Computed values

crystal	symmetry	case	theory	remark	result	lab value
Pt2NiCu3	C2/m	(100) surface, 11.7 Å film	DFT-PBEsol	-	DOS near EF (about ±0.2 eV) 0.741 states/eV per atom	-
Ag9In2Bi	P4/mmm	neutral C interstitial, 24-atom cell	DFT-r2SCAN	-	maximum atomic displacement in the host lattice 0.214 Å	-
Mg2CuAlSe4	I-42m, #121	point defect Bi_Mg, 1 in 8	DFT-r2SCAN	-	calculated largest spacing between adjacent energy levels near the Fermi level 1.439 eV; calculated E_LUMO − E_HOMO 0.000 eV	-
HfSn2GeO8	Cm	neutral O vacancy (site 6 of 8), 36-atom cell	DD-r²SCANH+SOC	-	calculated largest spacing between adjacent energy levels near the Fermi level 3.446 eV; calculated E_LUMO − E_HOMO 3.446 eV	-
baddeleyite-type TiO2	-	point defect Cu_Ti, 1 in 8	DFT-PBEsol	-	total magnetic moment per cell 1 μ_B; largest on-site spin moment 0.394 μ_B	-
Pb4CdSTe4	R-3m, #166	-	r²SCAN+rVV10	-	conduction-band effective mass 0.19 m0	-
In7GaAs7Sb	Cm, #8	point defect In_As^{0} (site 5 of 5), 32-atom cell	DFT-HSE06	-	calculated E_LUMO − E_HOMO 0.000 eV	-
orthorhombic CuGeO3	-	isolated sheet, 1 layer	HSE12	not the ground state	calculated band gap Eg 4.34 eV	bulk CuGeO3 (orthorhombic chain germanate, Pmma): band gap = 3.5 eV (optical absorption)
Cu5P2	Ibam, #72	-	DFT-HSE06	-	calculated band gap Eg 0.00 eV	-
Bi2Te3	-	sheet	DFT-HSE06	-	valence band maximum below the vacuum level 5.63 eV	-
CoNbGe2 (100)	P4/nmm, #129	7.4 Å film	DFT-HSE06	-	calculated band gap Eg 0.00 eV	-
Ag14SnGe	Amm2, #38	point defect V_Ag^{0} (site 3 of 7), 32-atom cell, from the pure elements	PET-MAD-S 1.6 (machine-learned potential)	-	defect formation energy 0.79 eV	-
Hf3Ta4C7	P-1, #2	point defect W_Hf (site 2 of 2), 1 in 6	DFT-HSE06	doubtful: it includes the strain energy of another functional's geometry	substitution energy E_sub 2.88 eV	-
In5Ga2N7	I-4m2	-	DFT-PBEsol	-	bulk modulus B0 148 GPa	-
SrCO3	R32, #155	-	DFT-PBEsol	-	atomic volume 14.4 Å³/atom	SrCO3 (Pnma): volume = 12.84 Å³/atom (diffraction)
Hf2Sb (001)	I4/mmm, #139	9.4 Å film	DFT-HSE06	-	DOS near EF (about ±0.2 eV) 1.132 states/eV per atom	-